Calculated properties

Measurements on VSe2 (P-3m1) find a work function of 5 eV (film, 1 layer, 300 K, synchrotron photoemission). rVV10 predicts that a sheet of VSe2 in P-6m2 (3 layers) has a work function of 5.47 eV.
r²SCAN gives monoclinic ordered Hf0.125Zr0.875Si in No. 8 a formation energy of -0.97 eV/atom.
BEEF-vdW predicts that neutral V_Ni (9-fold site) in hexagonal YNi4Ga6 in No. 187 (33-site supercell) has a density of states within about 0.4 eV of the Fermi level of 0.385 states/eV per atom.
r²SCAN predicts that neutral V_Se in monoclinic Na2Ga2O2SSe in No. 6 (32-atom supercell, referenced to the pure elements) has a formation energy of 2.74 eV.